r2SCAN+U predicts that MnF3 [C2/c] has a volume of 12.6 Å³ per atom. As measured, MnF3 (C2/c) has a volume of 12.55 Å³/atom (diffraction).
HSE06 predicts that PbAu2F8 [P422] has a volume of 26.0 Å³ per atom.